crystal; symmetry; case; functional; remark; theoretical Eg [eV]; lab value
orthorhombic PtRh3Cu2Al10; Amm2, orthorhombic; lattice parameters set to Ag3PtCu2Al10 values; DFT (r2SCAN); -; 0.00; -
ScNiPd3In; R3m; on the lattice of GdNiPd3In; DFT-PBEsol; -; 0.00; -
Ag2NiAu9; C2/m; -; HISS; -; 0.00; -
cubic K3SeO4F; P-43m, cubic; -; optB88-vdW; -; 4.28; -
BaCaAl4O8; Pm; -; HSE12; -; 6.49; -
Ba2OTe; P4/nmm; -; hybrid DFT (HSE06); -; 2.66; optical gap 3.0 eV (approximate value)
tetragonal RuNi2Al3; P4/mmm, tetragonal; -; HSE12s; -; 0.00; -
cubic V2CrFe; Fm-3m, cubic; lattice parameters set to V2MoFe values; DFT (r2SCAN); doubtful; 0.00; -
monoclinic Ag2AlGaTe4; Pc, monoclinic; -; r2SCANh; -; 1.56; -
orthorhombic HfZrS2; Pmma, orthorhombic; -; hybrid DFT (HSE06); -; 0.00; -
A15 trivanadium silicide; -; +1% uniaxial strain parallel to [110]; hybrid DFT (HSE06); -; 0.00; unstrained V3Si (Pm-3n): band gap 0 eV (a metal, no gap)
monoclinic CrSeSO8; Cm, monoclinic; -; r2SCAN+D3(BJ); -; 0.00; -
tetragonal rutile tin dioxide; -; -; HSE12s; -; 3.35; band gap 3.6 eV (300 K, optical)
rhombohedral SnSb3; R-3m, rhombohedral; +2% uniaxial strain parallel to [11-20]; DFT (LDA); -; 0.00; -
Cd4ZnSTeSe3; C2; +1.6% uniaxial strain along [010]; DFT-PBEsol; -; 0.50; -
rhombohedral GeI3; R-3, rhombohedral; -; rev-vdW-DF2; -; 1.51; -